{"formula": "CoCu2Ni2", "sg": "R3m, no. 160", "case": "under 10 GPa", "xc": "GGA-PBEsol", "density of electronic states g(E) within roughly 0.2 eV on either side of the Fermi level [states/eV per atom]": 0.914, "spin polarisation in the vicinity of the Fermi level [%]": -51.04, "max. atomic spin moment ms [Bohr magnetons]": 1.560}
{"formula": "N2TaTi", "sg": "I41/amd, no. 141", "xc": "r2SCAN meta-GGA", "density of electronic states g(E) within roughly 0.2 eV on either side of the Fermi level [states/eV per atom]": 0.419, "E − E(R-3m) [meV atom⁻¹]": -10.23}
{"formula": "Cu3Au-type Ni3Pt", "case": "under 2 GPa", "xc": "GGA-PBEsol", "density of electronic states g(E) within roughly 0.2 eV on either side of the Fermi level [states/eV per atom]": 1.636, "Fermi velocity averaged over the Fermi surface [10⁵ m/s]": 2.544, "spin polarisation in the vicinity of the Fermi level [%]": -66.46, "max. atomic spin moment ms [Bohr magnetons]": 0.755}
{"formula": "Zr2Ti2NbN5", "sg": "C2/m", "case": "-3% biaxial strain in the (001) plane, other dimensions held", "xc": "GGA-PBEsol", "density of electronic states g(E) within roughly 0.2 eV on either side of the Fermi level [states/eV per atom]": 0.362, "strain energy Es [meV atom⁻¹]": 44.50, "average of the two in-plane principal stresses (tension taken as positive) [GPa]": -24.16}
{"formula": "infinite-layer CaCuO2", "xc": "r2SCAN meta-GGA", "density of electronic states g(E) within roughly 0.2 eV on either side of the Fermi level [states/eV per atom]": 0.174, "Fermi velocity averaged over the Fermi surface [10⁵ m/s]": 6.798}
{"formula": "TlBiO3", "sg": "Pm-3m", "xc": "GGA-PBEsol", "density of electronic states g(E) within roughly 0.2 eV on either side of the Fermi level [states/eV per atom]": 0.398, "G_VRH [GPa]": 56.62, "VRH Young's modulus [GPa]": 145.5, "elastic stiffness c11 [GPa]": 213.1, "elastic stiffness c12 [GPa]": 62.36, "elastic stiffness c44 [GPa]": 46.69}
{"formula": "GaN2Y", "sg": "P4/mmm, no. 123", "case": "under 3 GPa", "xc": "rSCAN", "remark": "doubtful", "density of electronic states g(E) within roughly 0.2 eV on either side of the Fermi level [states/eV per atom]": 0.095}
{"formula": "L11 CuNi", "xc": "GGA-PBE", "remark": "doubtful", "density of electronic states g(E) within roughly 0.2 eV on either side of the Fermi level [states/eV per atom]": 0.901}
{"formula": "L12 NbZn3", "xc": "GGA-PBEsol", "density of electronic states g(E) within roughly 0.2 eV on either side of the Fermi level [states/eV per atom]": 0.340, "Fermi velocity averaged over the Fermi surface [10⁵ m/s]": 5.559, "G_VRH [GPa]": 82.14, "VRH Young's modulus [GPa]": 206.3, "elastic stiffness c11 [GPa]": 220.2, "elastic stiffness c12 [GPa]": 101.0}
{"formula": "CdGeS3", "sg": "R3m, no. 160", "xc": "r2SCAN meta-GGA", "density of electronic states g(E) within roughly 0.2 eV on either side of the Fermi level [states/eV per atom]": 0.389}
{"formula": "CrB-type CuZr", "case": "+3% isotropic strain within the (100) plane", "xc": "rev-vdW-DF2", "density of electronic states g(E) within roughly 0.2 eV on either side of the Fermi level [states/eV per atom]": 1.052, "Fermi velocity averaged over the Fermi surface [10⁵ m/s]": 2.315, "average of the two in-plane principal stresses (tension taken as positive) [GPa]": 4.414}
{"formula": "As2Cl2PtZr", "sg": "P2/m, no. 10", "xc": "r²SCAN+D3(BJ)", "remark": "doubtful", "density of electronic states g(E) within roughly 0.2 eV on either side of the Fermi level [states/eV per atom]": 0.300}
{"formula": "Ag3Sn", "sg": "Pm-3m, no. 221", "xc": "GGA-PBE", "density of electronic states g(E) within roughly 0.2 eV on either side of the Fermi level [states/eV per atom]": 0.334}
{"formula": "Zr2Ti3N5", "sg": "R-3m", "case": "-0.5% biaxial strain in the (0001) plane", "xc": "PW91", "density of electronic states g(E) within roughly 0.2 eV on either side of the Fermi level [states/eV per atom]": 0.411}
{"formula": "Hg2PCl", "sg": "P3m1", "xc": "GGA-PBEsol", "density of electronic states g(E) within roughly 0.2 eV on either side of the Fermi level [states/eV per atom]": 0.160, "Fermi velocity averaged over the Fermi surface [10⁵ m/s]": 3.854}
{"formula": "Al2NiRh", "sg": "P3m1, no. 156", "xc": "r2SCAN meta-GGA", "density of electronic states g(E) within roughly 0.2 eV on either side of the Fermi level [states/eV per atom]": 0.608, "Fermi velocity averaged over the Fermi surface [10⁵ m/s]": 3.928}
{"formula": "B2 AlIr", "xc": "r²SCAN+rVV10", "remark": "doubtful", "density of electronic states g(E) within roughly 0.2 eV on either side of the Fermi level [states/eV per atom]": 0.229}
{"formula": "CoO2Pt", "sg": "R-3m, no. 166", "case": "-2.25% biaxial (0001) strain at constant perpendicular cell length", "xc": "GGA-PBE", "remark": "doubtful", "density of electronic states g(E) within roughly 0.2 eV on either side of the Fermi level [states/eV per atom]": 0.203, "strain energy Es [meV atom⁻¹]": 17.94}
{"formula": "Tb3Al", "sg": "Pm-3m", "case": "+2% uniaxial strain along [111]", "xc": "rSCAN", "density of electronic states g(E) within roughly 0.2 eV on either side of the Fermi level [states/eV per atom]": 0.803, "Fermi velocity averaged over the Fermi surface [10⁵ m/s]": 2.184, "spin polarisation in the vicinity of the Fermi level [%]": 5.95, "max. atomic spin moment ms [Bohr magnetons]": 6.091}
{"formula": "BaH3In", "sg": "Pm-3m, no. 221", "case": "in the unit cell of LiBaH3", "xc": "GGA-PBE", "density of electronic states g(E) within roughly 0.2 eV on either side of the Fermi level [states/eV per atom]": 0.408}
{"formula": "C2VZr", "sg": "P4/mmm, no. 123", "xc": "r2SCAN meta-GGA", "density of electronic states g(E) within roughly 0.2 eV on either side of the Fermi level [states/eV per atom]": 0.473, "Fermi velocity averaged over the Fermi surface [10⁵ m/s]": 4.152}
{"formula": "BiCu", "sg": "Fm-3m, no. 225", "xc": "GGA-PBE", "density of electronic states g(E) within roughly 0.2 eV on either side of the Fermi level [states/eV per atom]": 0.454, "Fermi velocity averaged over the Fermi surface [10⁵ m/s]": 12.06}
{"formula": "Ag4PdNiSn2", "sg": "Pm", "case": "+2% biaxial strain in the (001) plane", "xc": "GGA-PBEsol", "density of electronic states g(E) within roughly 0.2 eV on either side of the Fermi level [states/eV per atom]": 0.448, "strain energy Es [meV atom⁻¹]": 4.919, "average of the two in-plane principal stresses (tension taken as positive) [GPa]": 2.439}
{"formula": "ε-TiH2", "sg": "I4/mmm", "case": "-1.6% biaxial strain in the (001) plane", "xc": "DFT-LDA", "density of electronic states g(E) within roughly 0.2 eV on either side of the Fermi level [states/eV per atom]": 0.523, "Fermi velocity averaged over the Fermi surface [10⁵ m/s]": 1.994}
{"formula": "theta-CuGa2", "sg": "P4/mmm", "xc": "PBE+D3(BJ)", "density of electronic states g(E) within roughly 0.2 eV on either side of the Fermi level [states/eV per atom]": 0.265, "Fermi velocity averaged over the Fermi surface [10⁵ m/s]": 10.68}
{"formula": "GeNi3Pd3Si2", "sg": "P-6, no. 174", "xc": "GGA-PBE", "density of electronic states g(E) within roughly 0.2 eV on either side of the Fermi level [states/eV per atom]": 0.247}
{"formula": "IrCu5", "sg": "R-3m", "xc": "rev-vdW-DF2", "density of electronic states g(E) within roughly 0.2 eV on either side of the Fermi level [states/eV per atom]": 0.611}
{"formula": "Cu2ScZr", "sg": "Pm, no. 6", "xc": "r2SCAN meta-GGA", "density of electronic states g(E) within roughly 0.2 eV on either side of the Fermi level [states/eV per atom]": 0.652, "Fermi velocity averaged over the Fermi surface [10⁵ m/s]": 2.396}
{"formula": "GeO2Ta2", "case": "two-dimensional structure", "xc": "AM05", "density of electronic states g(E) within roughly 0.2 eV on either side of the Fermi level [states/eV per atom]": 0.525}
{"formula": "AlGaIn2Sb4", "sg": "P3m1, no. 156", "xc": "GGA-PBEsol", "remark": "doubtful", "density of electronic states g(E) within roughly 0.2 eV on either side of the Fermi level [states/eV per atom]": 0.026}
{"formula": "Br3Li2", "sg": "R-3c, no. 167", "case": "under 4 GPa", "xc": "r²SCAN+D4", "density of electronic states g(E) within roughly 0.2 eV on either side of the Fermi level [states/eV per atom]": 0.897}
{"formula": "iron(II) oxide (FeO)", "sg": "Fm-3m, no. 225", "case": "relaxed from I4/mmm", "xc": "GGA-PBEsol", "density of electronic states g(E) within roughly 0.2 eV on either side of the Fermi level [states/eV per atom]": 0.643, "Fermi velocity averaged over the Fermi surface [10⁵ m/s]": 3.087, "spin polarisation in the vicinity of the Fermi level [%]": -92.91, "max. atomic spin moment ms [Bohr magnetons]": 3.604, "ΔE relative to the B1 phase [meV atom⁻¹]": -0.59, "measured": "ordered moment = 4.03 μB (for Fe, for the composition Fe₀.₉₉O, at 8 K, by neutron diffraction, on a powder)"}